compound	symmetry	measured	functional	result
delafossite AgAlO2	R-3m, #166	-	DFT-r2SCAN	mean linear thermal expansion at 300 K 7.2 ppm/K; mean linear thermal expansion from 300 to 1000 K 8.9 ppm/K; fully quasi harmonic thermal expansion at 300 K 7.4 ppm/K; mean Gruneisen parameter at 300 K 1.31; thermal pressure at 300 K 3.6 MPa/K; zero point swelling 0.83 % of volume
La3CoAlS7	P6_3, #173	-	DFT-r2SCAN	mean linear thermal expansion at 300 K 9.7 ppm/K; mean linear thermal expansion from 300 to 1000 K 10.2 ppm/K; fully quasi harmonic thermal expansion at 300 K 10.1 ppm/K; mean Gruneisen parameter at 300 K 0.99; thermal pressure at 300 K 1.6 MPa/K; zero point swelling 0.43 % of volume
La2SiO5	P21/c	-	DFT-r2SCAN	mean linear thermal expansion at 300 K 5.8 ppm/K; mean linear thermal expansion from 300 to 1000 K 6.7 ppm/K; fully quasi harmonic thermal expansion at 300 K 5.9 ppm/K; mean Gruneisen parameter at 300 K 0.68; thermal pressure at 300 K 1.4 MPa/K; zero point swelling 0.52 % of volume
wurtzite CdTe	P6_3mc, #186	CdTe (zincblende, F-43m): linear thermal expansion coefficient = 4.9 10⁻⁶/K (average), Grüneisen parameter = -0.85 (low-temperature limit, from thermal expansion)	r2SCAN+rVV10	mean linear thermal expansion at 300 K 4.5 ppm/K; mean linear thermal expansion from 300 to 1000 K 4.8 ppm/K; fully quasi harmonic thermal expansion at 300 K 4.8 ppm/K; mean Gruneisen parameter at 300 K 0.49; thermal pressure at 300 K 0.57 MPa/K; zero point swelling 0.26 % of volume
D022 TiAl3	I4/mmm, #139	linear thermal expansion coefficient = 13.5 10⁻⁶/K	DFT-r2SCAN	mean linear thermal expansion at 300 K 10.3 ppm/K; mean linear thermal expansion from 300 to 1000 K 11.4 ppm/K; fully quasi harmonic thermal expansion at 300 K 10.7 ppm/K; electrons part of thermal expansion 0.1 ppm/K; mean Gruneisen parameter at 300 K 1.50; thermal pressure at 300 K 3.5 MPa/K
β-Cu2V2O7	C2/c, #15	linear thermal expansion coefficient = -3.7 10⁻⁶/K (295 to 723 K, high-temperature X-ray diffraction)	DFT-r2SCAN	mean linear thermal expansion at 300 K 2.5 ppm/K; mean linear thermal expansion from 300 to 1000 K 3.5 ppm/K; fully quasi harmonic thermal expansion at 300 K 2.5 ppm/K; mean Gruneisen parameter at 300 K 0.22; thermal pressure at 300 K 0.51 MPa/K; zero point swelling 0.45 % of volume
Lu3Al5O12	Ia-3d	linear thermal expansion coefficient = 6.13 10⁻⁶/K (300 K)	DFT-r2SCAN	mean linear thermal expansion at 300 K 6.7 ppm/K; mean linear thermal expansion from 300 to 1000 K 8.2 ppm/K; fully quasi harmonic thermal expansion at 300 K 6.9 ppm/K; mean Gruneisen parameter at 300 K 1.38; thermal pressure at 300 K 3.8 MPa/K; zero point swelling 0.76 % of volume
pyrite IrO2	-	IrO2 (P42/mnm): linear thermal expansion coefficient = 1.7 10⁻⁶/K (along c, 300 K)	DFT-r2SCAN	mean linear thermal expansion at 300 K 3.9 ppm/K; mean linear thermal expansion from 300 to 1000 K 5.1 ppm/K; fully quasi harmonic thermal expansion at 300 K 3.9 ppm/K; electrons part of thermal expansion -0.1 ppm/K; mean Gruneisen parameter at 300 K 1.20; thermal pressure at 300 K 3.6 MPa/K
β-MoSi2	P6_222, #180	MoSi2 (I4/mmm): linear thermal expansion coefficient = 7.42 10⁻⁶/K (polycrystal, 295 to 473 K)	DFT-r2SCAN	mean linear thermal expansion at 300 K 7.2 ppm/K; mean linear thermal expansion from 300 to 1000 K 8.1 ppm/K; fully quasi harmonic thermal expansion at 300 K 7.4 ppm/K; mean Gruneisen parameter at 300 K 1.78; thermal pressure at 300 K 4.7 MPa/K; zero point swelling 0.52 % of volume
X1-Gd2SiO5	-	-	DFT-r2SCAN	mean linear thermal expansion at 300 K 8.5 ppm/K; mean linear thermal expansion from 300 to 1000 K 9.5 ppm/K; fully quasi harmonic thermal expansion at 300 K 9.1 ppm/K; mean Gruneisen parameter at 300 K 1.40; thermal pressure at 300 K 3.3 MPa/K; zero point swelling 0.62 % of volume
ZrS	P4/nmm, #129	-	DFT-r2SCAN	mean linear thermal expansion at 300 K 12.2 ppm/K; mean linear thermal expansion from 300 to 1000 K 13.0 ppm/K; fully quasi harmonic thermal expansion at 300 K 13.7 ppm/K; electrons part of thermal expansion 0.1 ppm/K; mean Gruneisen parameter at 300 K 1.99; thermal pressure at 300 K 4.3 MPa/K
Cu7Ag	Fm-3m, #225	-	DFT-r2SCAN	mean linear thermal expansion at 300 K 16.1 ppm/K; mean linear thermal expansion from 300 to 1000 K 16.7 ppm/K; fully quasi harmonic thermal expansion at 300 K 17.9 ppm/K; mean Gruneisen parameter at 300 K 2.21; thermal pressure at 300 K 7.1 MPa/K; zero point swelling 0.58 % of volume